r2SCAN-L run on CuAu-ordered CuInS2 [P-4m2] (remark: doubtful: it includes the strain energy of another functional's geometry) finished: formation energy = -0.62 eV per atom [observed: CuInS2 (I-42d): formation enthalpy = -221.7 kJ/mol]
HSE run on RhTi2 [I4/mmm, No. 139], Mg_{Rh} defect, on 1 of 9 sublattice sites finished: density of states within about 0.4 eV of the Fermi level = 0.417 states/eV per atom
HSE06+D3(BJ) run on Zr2HfS3Se3 [Cm, No. 8], isolated sheet, layer count 1 finished: calculated band gap = 1.50 eV
GGA-PBEsol run on ZrScP2 [R-3m, No. 166], (11-20) slab, d_slab = 5.5 Å finished: work function = 4.05 eV